Computed values

SbI3, sheet, -0.8% biaxial strain in its plane; LDA; theoretical electronic band gap: 2.17 eV
Ga4AlP4As (Imm2), +1.6% biaxial strain in the (001) plane; PW91; conduction-band effective mass: 0.31 m₀
cubic perovskite CaO3Zr, under 1.5 GPa; rSCAN; volume: 13.7 Å³/atom [measured: CaO3Zr (Pm-3m) at ambient pressure: volume 12.99 Å³/atom (diffraction)]
ordered AlSe0.5S0.5, freestanding sheet; PBE0@PBE (remark: doubtful); E_vac − E_VBM: 6.92 eV